Simulation summary

crystal; symmetry; system; method; remark; result; measured
InGaAlP3 (indium gallium aluminum phosphide); Cmc2_1; (1 1 0) face, 7.7 Å thin film; HSE; -; electron affinity 3.5 eV; -
Au5Ag2Al intermetallic; Pbam; (1 0 0) face, 8.4 Å thin film; MGGAC; -; density of states within about 0.2 eV of the Fermi level 0.326 states/eV per atom; -
Ni5AuCo2 intermetallic; I4/mmm; -; GGA-PBEsol; -; "lattice constant a 5.063 Å; lattice constant c 7.068 Å; density 11.15 g/cm³; mean distance to the nearest neighbour 2.515 Å; mean distance from Co to its 12 nearest neighbours 2.521 Å"; -
CaLa3Se4 (calcium lanthanum selenide); Pm-3m; neutral lanthanum-on-calcium antisite defect, 32 atoms per supercell, pure elements as reference; GGA-PBEsol; -; formation energy -0.2 eV; -
Sc5PdNi4 intermetallic; P4/mmm; (1 1 0) face, 6.7 Å thin film; SevenNet-0 (machine-learned potential); -; surface energy 1.1 J/m²; -
ordered GaP0.5As0.5; Cm; oxygen substituting for phosphorus (site 1 of 2), 12.5% O doping, in-plane biaxial strain of +2%, (010) orientation (pseudocubic {110}); HSE; -; "computed widest gap near the Fermi level 0.432 eV; computed gap between filled and empty levels 0.000 eV"; undoped GaP0.5As0.5 (alloy, F-43m): band gap 2.0 eV (300 K)
Mg3Au2In; Pmc21; Pb substituting for In, 1 in 4; GGA-PBEsol; -; density of states within about 0.4 eV of the Fermi level 0.298 states/eV per atom; -
ScFeSi (scandium iron silicide); I4/mmm; -; r²SCAN; -; formation energy -0.5 eV per atom; -
RuRh5Al6; Immm; (001) surface, 6.3 Å film; HSE03; doubtful: it includes the strain energy of another functional's geometry; surface energy 2.2 J/m²; -
Pd3NiSe6 (palladium nickel selenide); R3; sulfur substituting for selenium (site 1 of 2), 1/24 substitution; HSE; doubtful; density of states within about 0.4 eV of the Fermi level 0.346 states/eV per atom; -
Y5C (yttrium carbide); R-3m; neutral yttrium vacancy (site 3 of 3), supercell of 24 atoms; r²SCAN; -; "mean outward shift of the defect site's first shell of neighbours 0.013 Å; largest shift of a host atom 0.065 Å"; -
α-Ti; P63/mmc; Cu substituting for Ti, 1 in 36; r²SCAN; -; density of states within about 0.4 eV of the Fermi level 1.115 states/eV per atom; -
Be6NiZn intermetallic; R-3m; (11-20) face, 9.2 Å thin film; GGA-PBEsol; -; density of states within about 0.2 eV of the Fermi level 0.283 states/eV per atom; -
Ba3In5 intermetallic; P6_3/mmc; zinc substituting for indium (3-fold site), 1/20 substitution; r²SCAN; -; substitution energy 0.7 eV; -
lithium hafnium chloride; -; sulfur substituting for chlorine in a sheet, 1/24 substitution; HSE12s; -; ionization potential 7.9 eV; -
Mg2In7 intermetallic; P-31m; (0001) face, 14.4 Å thin film; HSEsol; doubtful: it includes the strain energy of another functional's geometry; surface energy 0.6 J/m²; -
BiInSe3 (bismuth indium selenide); Pnma; (1 0 0) face, 9.8 Å thin film; HSE; -; surface energy 0.2 J/m²; -
Zr4N5; I4/m; (100) surface, 7.2 Å film; HSE; doubtful: it includes the strain energy of another functional's geometry; surface energy 1.5 J/m²; -
GaAl3N3P; Cm; neutral gallium vacancy (next to 4 N), 32 atoms per supercell, pure elements as reference; MACE-MPA-0+D3(BJ) (machine-learned potential); -; formation energy 4.4 eV; -
Pb3Hf2SnO9 (lead hafnium tin oxide); P3m1; antimony substituting for lead (site 3 of 3), 1/9 substitution; PET-OMat-S (machine-learned potential); -; substitution energy 0.8 eV; -
ilmenite-type zinc metagermanate; -; silicon substituting for zinc, 1/8 substitution; PET-MAD-S 1.6 (machine-learned potential); -; substitution energy 1.1 eV; -
Mg2Sc2Ag3 intermetallic; R-3m; (0001) face, 7.1 Å thin film; vdW-DF; -; density of states within about 0.2 eV of the Fermi level 0.698 states/eV per atom; -
(11-20) ordered In0.5Ga0.5P surface; R-3m; 4.0 Å thin film; HISS+SOC; -; computed smallest direct gap 1.554 eV; bulk In0.5Ga0.5P (alloy, F-43m): band gap 1.9 eV (295 K)
MgMnTeO6; P312; neutral native manganese interstitial, supercell of 27 atoms; PBEsol+DMFT; not the ground state; "largest lasting moment of a d shell in the paramagnet 2.970 μB; largest instantaneous moment of a d shell 3.191 μB"; -